Computed values

## Ta3HgN [Cmcm]
MACE-MPA-0 (machine-learned potential) results
bulk modulus: 178 GPa

## Cd2Zn3SSe4 [R3m]
Stillinger-Weber (force field) results
bulk modulus: 64 GPa

## C8H10ClNO [P-1]
rVV10 results
bulk modulus: 18 GPa

## CaSbAsO6 [P312]
DFT (r2SCAN) results
bulk modulus: 121 GPa

## Au2InSn4 [R-3m]
DFT (PBEsol) results
bulk modulus: 67 GPa

## Nb3CrAl2B2 [P3m1], on the lattice of Nb3CrAl2C2
PET-OMat-S (machine-learned potential) results
bulk modulus: 176 GPa

## Pd2AgSb [P4/mmm]
DFT (r2SCAN) results
bulk modulus: 130 GPa

## CsCl-type CaHg [Pm-3m]
HSE12s+SOC results
bulk modulus: 37 GPa

## NbIr3 [Pm-3m]
hybrid DFT (HSE06) results
bulk modulus: 356 GPa

## LiZn2AlO4 [I-42m]
DFT (PBEsol) results
bulk modulus: 122 GPa

## MnIr2Al4 [R-3m]
DFT (PBEsol) results
bulk modulus: 170 GPa

## NaCdPbSb [F-43m]
DFT (PBEsol) results
bulk modulus: 36 GPa

## CdC2N2S2 [C2/c]
PET-OMAD-S (machine-learned potential) results
bulk modulus: 10 GPa

## HfTi2Cu [P4/mmm]
DFT (PBEsol) results
bulk modulus: 125 GPa

## Na2YScTe4 [P2/m]
PET-OMat-S (machine-learned potential) results
bulk modulus: 31 GPa

## MgGaSbS [R3m]
PET-OMat-S (machine-learned potential) results
bulk modulus: 46 GPa

## Co2NiAgAl4 [Pmm2]
DFT (PBEsol) results
bulk modulus: 164 GPa

## In3Ga3N5As [P3m1]
SevenNet-0 (machine-learned potential) results
bulk modulus: 85 GPa

## Ru3AgCo3 [R3m]
PET-OMat-S (machine-learned potential) results
bulk modulus: 192 GPa

## Pd3Al [Pm-3m]
DFT (r2SCAN) results
bulk modulus: 184 GPa

## Pb4Sn2S3Se3 [Cm]
DFT (PBEsol) results
bulk modulus: 50 GPa

## KLaO2 [P6_3/mmc], at 10 GPa
PET-OMat-S (machine-learned potential) results
bulk modulus: 102 GPa

## ScPt6Cd [P4/mmm], on the lattice of ScPt6Zn
hybrid DFT (HSE06) results
bulk modulus: 263 GPa

## MgHgZnSe3 [Imm2]
SevenNet-l3i5+D3(BJ) (machine-learned potential) results
bulk modulus: 51 GPa

## Tl2MnGeTe4 [I-42m]
hybrid DFT (HSE06) results
bulk modulus: 21 GPa

## W5AlN6 [P3m1]
MACE-MPA-0 (machine-learned potential) results
bulk modulus: 198 GPa

## PtGe4 [P3_121]
DFT (r2SCAN) results
bulk modulus: 103 GPa

## β-BaHfP2O8
MACE-MPA-0+D3(BJ) (machine-learned potential) results
bulk modulus: 68 GPa

## alpha-GaAgO2
DFT (PBEsol) results
bulk modulus: 156 GPa
expt.: bulk modulus 169 GPa (3-layer polytype, powder, synchrotron XRD to 9.7 GPa)

## Tl2PdF3Br [Amm2]
DFT (PBEsol) results
bulk modulus: 23 GPa

## NbPt2Co [P4/mmm]
DFT (r2SCAN) results
bulk modulus: 269 GPa

## Zr2Ni3 [Cmce]
DFT (PBEsol) results
bulk modulus: 167 GPa